Compound & Symmetry & System & Method & Remark & Result & measured \\
\hline
ordered NbTe$_{1.5}$Se$_{1.5}$ & Pm & - & r²SCAN+D3(BJ) & - & E$_{form}$ -0.6 eV per atom & - \\
Ta$_5$Ga$_3$ (101) & I4/mcm & film thickness 11.3 Å & GAM & doubtful: it includes the strain energy of another functional's geometry & surface energy 2.8 J m-2 & - \\
NiCu$_2$Sn$_4$ (010) & C2/m & film thickness 8.2 Å & HSE12 & doubtful & average DOS within approximately ±0.2 eV of the Fermi level 0.363 states/eV per atom & - \\
Ni$_2$AgAl$_3$ (11-20) & P3m1 & film thickness 5.6 Å & hybrid DFT (HSE06) & - & E$_{vac}$ − E$_F$ 4.3 eV & - \\
In$_2$Al$_2$N$_3$Sb & Pm & C dopant on a N site (site 3 of 6), substituted fraction x = 1/12 & DFT (PBEsol) & - & average DOS within approximately ±0.4 eV of the Fermi level 0.101 states/eV per atom & - \\
Hf$_3$VS$_8$ & P2/m & neutral S vacancy (site 3 of 4), 24-site supercell & HSE12 & - & total spin moment m$_s$ of the cell 1.778 Bohr magnetons; maximum local spin moment 1.626 Bohr magnetons & - \\
NbNiSn (110) & F-43m & film thickness 6.3 Å & optB86b-vdW & - & E$_{vac}$ − E$_F$ 4.6 eV & - \\
LaYTiO$_5$ & P1 & neutral Ti-on-La antisite defect, 32-atom cell, chemical potentials of the pure elements & r²SCAN+rVV10 & - & formation energy E$_f$ 1.5 eV & - \\
vacancy-ordered double perovskite cesium tellurium bromide & - & Cl dopant on a Br site, substituted fraction x = 1/24 & DFT (LDA) & - & calculated largest eigenvalue gap in the neighborhood of the Fermi level 2.092 eV; calculated gap between the highest occupied and lowest unoccupied levels 2.092 eV & undoped Cs2TeBr6 (Fm-3m): optical gap 1.9 eV (powder, absorption edge) \\
In$_2$GaV$_3$C$_3$Ge$_3$ & - & 2D form & DFT (r2SCAN) & - & calculated E$_g$ 0.0 eV & - \\
Mg$_2$CdSe$_2$Te & Cm & - & hybrid DFT (HSE06) & - & calculated largest eigenvalue gap in the neighborhood of the Fermi level 2.773 eV; calculated gap between the highest occupied and lowest unoccupied levels 2.773 eV & - \\
Y2CuAs2 & - & (11-20) film, about 8 Å thick (on the ordered crystal's own axes) & N12 & - & E$_{vac}$ − E$_F$ 3.3 eV & - \\
Y3AuZn2Ga3 & P-62m & - & DFT (LDA) & - & calculated E$_g$ 0.0 eV & - \\
TiZrNiSi3 & Pm & - & DFT (r2SCAN) & - & average DOS within approximately ±0.4 eV of the Fermi level 0.562 states/eV per atom & - \\
zirconium disulfide (ZrS$_2$) & Fd-3m & (001) surface plane, film thickness 10.3 Å & DFT (PBEsol) & - & surface energy 0.6 J m-2 & - \\
W$_3$S$_4$Te$_2$ & Cm & Bi dopant on a Te site (site 1 of 2), substituted fraction x = 1/6 & vdW-DF & doubtful: it includes the strain energy of another functional's geometry & substitutional energy 1.4 eV & - \\
CaLa$_5$Au$_6$ & C2/m & neutral Ca self-interstitial, 24-atom cell, chemical potentials of the pure elements & AM05 & doubtful: it includes the strain energy of another functional's geometry & formation energy E$_f$ 1.1 eV & - \\
AuGa$_2$Se$_4$ & P-42m & - & MS-PBEl & - & average DOS within approximately ±0.4 eV of the Fermi level 0.445 states/eV per atom & - \\
Hf$_2$Rh$_6$C (111) & Fm-3m & film thickness 9.2 Å & DFT (r2SCAN) & - & average DOS within approximately ±0.2 eV of the Fermi level 0.998 states/eV per atom & - \\
MnFe$_4$ (001) & Fmmm & film thickness 9.9 Å & DFT (r2SCAN) & - & average DOS within approximately ±0.2 eV of the Fermi level 0.830 states/eV per atom; spin polarisation in the vicinity of the Fermi level -19.47 %; maximum local spin moment 2.923 Bohr magnetons & - \\
Nb$_2$Cu$_3$Al & P6$_3$/mmc & - & DFT (PBEsol) & - & average volume per atom 14 Å³ per atom & - \\
ThRh$_2$B$_2$C (100) & I4/mmm & film thickness 5.8 Å & hybrid DFT (HSE06) & - & E$_{vac}$ − E$_F$ 4.0 eV & - \\
TaNbC & P3m1 & - & DFT (r2SCAN) & - & average DOS within approximately ±0.4 eV of the Fermi level 0.301 states/eV per atom & - \\
α-vanadium pentoxide & Pmmn & - & r²SCAN+D3(BJ) & - & average volume per atom 12 Å³ per atom & volume 12.65 Å³/atom (diffraction) \\